MACE-MPA-0 (machine-learned potential) predicts that HfZrGe2O8 (space group Cm) has a heat of formation of -2.60 eV per atom.

GGA-PBE gives YV8Ni4 (space group I4/mmm) a heat of formation of -0.07 eV per atom.

GGA-PBEsol gives CsZr2P2 (space group I4/mmm) (remark: doubtful: it includes the strain energy of another functional's geometry) a heat of formation of -0.81 eV per atom.

DFT-LDA predicts that SrZrO3 (space group P4mm) has a heat of formation of -3.76 eV per atom. Experiment gives SrZrO3 (orthorhombic perovskite, Pnma) a formation enthalpy of -1768 kJ/mol (powder, 298.15 K, emf third-law analysis combined with binary oxide data).